## In2SeS [P-3m1]
LDA results
mean electron effective mass: 0.09 m_e

## Cu2VTi2Zr3 [C2], in the Zr3Ti2VPd2 lattice
r²SCAN results
density of states within about 0.2 eV of the Fermi level: 0.977 states/eV per atom
spin polarisation near the Fermi level: -17.59 %
largest spin moment on one atom: 1.950 μB

## pyrochlore Pt2Lu2O7
mTASK results
onset of strong absorption (10 per μm): 3.507 eV
reflectance at 589 nm: 19.66 %
refractive index at 589 nm: 2.593
extinction coefficient at 589 nm: 0.000
refractive index at 193 nm: 1.752
extinction coefficient at 193 nm: 1.330

## Ni4PtRh5 [P3m1]
HSE results
remark: doubtful: the cells may be in different spin or electronic states, so their differences needn't come from the stated change
density of states within about 0.2 eV of the Fermi level: 0.445 states/eV per atom
spin polarisation near the Fermi level: 4.43 %
largest spin moment on one atom: 1.269 μB

## PdNi5 [P-62m]
GGA-PBEsol results
formation energy: 0.06 eV/atom

## Pd7Co [Fm-3m], in the CoFe7 lattice
SevenNet-0 (machine-learned potential) results
bulk modulus: 317 GPa

## alpha-Ta2C [P-3m1], +3% biaxial strain in the (11-20) plane
PET-OMat-S (machine-learned potential) results
volume: 14.5 Å³/atom
experimental value: unstrained Ta2C (P-3m1): volume = 13.77 Å³/atom (293 K, diffraction)

## CdCuLaAs2 [P3m1]
rSCAN results
remark: doubtful: it includes the strain energy of another functional's geometry
formation energy: -0.80 eV/atom

## KAu2PO4 [I-42m], on the lattice of KAg2PO4
r²SCAN results
mean distance to the nearest neighbour: 1.908 Å
mean distance from the Au site to its 4 nearest neighbours: 2.342 Å

## PtCo3Fe3Mn [Pmm2], +2.4% biaxial (010) strain at constant perpendicular cell length
r²SCAN results
density of states within about 0.2 eV of the Fermi level: 0.583 states/eV per atom
spin polarisation near the Fermi level: -53.18 %
largest spin moment on one atom: 3.542 μB
energy relative to the unstrained cell: 18.37 meV/atom
mean in-plane stress, positive in tension: 9.159 GPa

## C24H18N6 [P-1], (010) in-plane biaxial strain of +2.4%
rVV10 results
volume: 10.0 Å³/atom
experimental value: unstrained C24H18N6 (P-1): volume = 10.20 Å³/atom (298 K, diffraction)

## PbCsCl3 [Pm-3m], in the CsPbBr3 lattice
GGA-PBEsol results
mean electron effective mass: 0.31 m_e